DFT results

Within SevenNet-l3i5+D3(BJ) (machine-learned potential), zincblende BeO is found to have a mean atomic volume of 6.8 A^3/atom. When BeO (P63mc) is measured, the volume is 6.90 Å³/atom (diffraction).
Within r2SCAN meta-GGA, W2GeC [P63/mmc] is found to have a mean atomic volume of 13.3 A^3/atom.
MnInGaTe4 [I-4] was studied in HSE06 hybrid DFT (remark: not the ground state), where its mean atomic volume equals 33.6 A^3/atom.
Within r2SCAN meta-GGA, In3Al3As2Sb4 [P3m1] is found to have a mean atomic volume of 30.0 A^3/atom.